InGa3As4 in I-42m
functional: HSE06
theoretical electronic band gap: 0.9 eV
lab value: In0.25Ga0.75As (alloy, F-43m): band gap 1.18 eV (film, strained on GaAs, optical measurement)

CsRbAgSb in P21/m
functional: PBEsol
remark: without LO-TO splitting
highest-frequency Γ mode without LO–TO splitting: 193 cm⁻¹

Rb3WO3F3 in R3
functional: optB88-vdW
volume: 19 Å³/atom

BaRu2BP in I4mm
functional: r2SCAN
electron-phonon resistivity at 300 K: 21 μΩ cm

BaCaS2O8 in R-3
functional: PBEsol
theoretical minimum vertical band gap: 6.113 eV

Li2LaBiSe3S in Pm
functional: PBEsol
compression modulus: 39 GPa

RbBrF2 in R-3m, -1.5% biaxial strain in the (0001) plane
functional: r2SCAN+D3(BJ)
volume: 26 Å³/atom

YScIn2N4 in R-3m, +0.8% uniaxial strain along [0001]
functional: MACE-MPA-0 (machine-learned potential)
volume: 13 Å³/atom

Ca2ZrFeO6 in Fm-3m, on the lattice of Ba2ZrFeO6
functional: HSE06
electronic DOS in a window of about ±0.2 eV centered on the Fermi energy: 0.123 states/eV per atom
near-E_F spin polarization: 100 %
highest spin moment of any atom: 3.802 μB

Cu6SnSb in Fm-3m
functional: r2SCAN
dimensionless electron–phonon coupling λ_el-ph: 0.337
electron mean free path at room temperature: 12.56 nm

rock-salt tantalum(IV) carbide, +2.25% shear strain between [001] and [110]
functional: PBEsol
electronic DOS in a window of about ±0.2 eV centered on the Fermi energy: 0.311 states/eV per atom
Fermi velocity averaged over the Fermi surface: 9.490 10⁵ m/s
directionally averaged bare plasma frequency: 8.314 eV
product of resistivity and electron mean free path, averaged over directions: 6.914 10⁻¹⁶ Ω m²
strain energy per atom: 3.433 meV/atom
shearing stress: 4.449 GPa
lab value: unstrained TaC (Fm-3m): plasma energy 7.9 eV (fit to optical phase data)

2H-WS2 in P63/mmc, +1.5% uniaxial strain along [11-20]
functional: GFN1-xTB (tight binding)
strain energy per atom: 2.233 meV/atom
stress along the uniaxial loading direction (positive for tension): 2.737 GPa

Ag2ZnSiS3Se in Cm
functional: r2SCAN
conduction-band effective mass: 0.21 mₑ

NaTl3Br4 in Cmmm
functional: r2SCAN
unit cell dimension a: 9.319 angstrom
unit-cell edge length b: 13.05 angstrom
c-axis lattice parameter: 4.576 angstrom
theoretical density: 5.704 g/cm^3
average distance from each atom to its closest neighbor: 3.183 angstrom
shortest Na–neighbor distance in the first coordination shell: 3.088 angstrom

BaLaTi2O5 in P4/mmm
functional: PBEsol
compression modulus: 163 GPa

Rh2PtGa in P4/mmm
functional: r2SCAN+SOC
ΔE_f: -0.4 eV atom⁻¹